When Cs3Pa3As2P4 (P-3m1) is calculated with r2SCAN, the crystallographic density Dx is 5.93 g/cm3, the energy relative to the most stable decomposition products is 5 meV per atom and the cohesive energy (E_coh) is 4.40 eV atom⁻¹.
When hexagonal GaMgPd2 (P6_3/mmc, #194) is calculated with r2SCAN, the formation enthalpy is -0.6 eV atom⁻¹.
We ran r2SCAN on tetragonal BeNiZn(001) (I4mm, #107) (without spin polarization) and found that its surface energy per unit area is 1.3 J m⁻².
When tetragonal ordered In0.75Al0.25As (I-42m, #121) is calculated with HSE06, the calculated lowest direct bandgap is 0.95 eV, the calculated band gap in the presence of spin-orbit coupling is 0.83 eV, the crystallographic density Dx is 5.18 g/cm3 and the energy relative to the most stable decomposition products is 5 meV per atom.
We ran r2SCAN on Be3AlN3 (R3m) and found that its atomic volume is 8 Å³ per atom.
We ran r2SCAN+rVV10 on monoclinic ordered Ga0.5Al0.5IrTe4 (P2/m, #10) and found that its atomic volume is 25 Å³ per atom.
When tetragonal SrZn11 (I4_1/amd, #141) is calculated with r2SCAN, the net magnetic moment μ is 0.0 μ_B/atom.
We ran r2SCAN on orthorhombic Mn2NiPd5(100) (Cmmm, #65) and found that its surface energy per unit area is 1.7 J m⁻².
When orthorhombic As2Ba2Cd (Cmc2_1, #36) is calculated with HSE06, the calculated lowest direct bandgap is 1.03 eV.
We ran r2SCAN on cubic BaInLaO6Si (F-43m, #216) and found that its atomic volume is 12 Å³ per atom.
We ran r2SCAN+rVV10 on the (010) surface of NiCr2O7 (Cmcm) and found that its ionisation energy I at the semilocal level is 8.24 eV and its electron affinity at the semilocal level is 6.38 eV.
We ran r2SCAN on tetragonal La2S10SrY9Zn2 (P4/nmm, #129) and found that its net magnetic moment μ is 0.0 μ_B/atom.
We ran HSE06 on cubic BiRb3Se3 (P2_13, #198) and found that its calculated electronic band gap is 2.9 eV.
When Fe4ZnC2 (Pnma) is calculated with r2SCAN (remark: the magnetic order is undecided), the largest local moment is 2.23 μB, the net magnetization is 0.00 T, the magnitude of the spin polarization at the Fermi level is 0.00 % and the energy change from FM to the most stable non-FM ordering is -19 meV per magnetic atom.
We ran r2SCAN+rVV10 on rhombohedral Na3Pd4Sc3Te14(0001) (R3m, #160) and found that its surface energy per unit area is 0.2 J m⁻².
When double perovskite strontium nickel tungstate (I4/m, #87) is calculated with r2SCAN, the atomic volume is 12 Å³ per atom. Measurements on it find a volume of 12.22 Å³/atom (diffraction).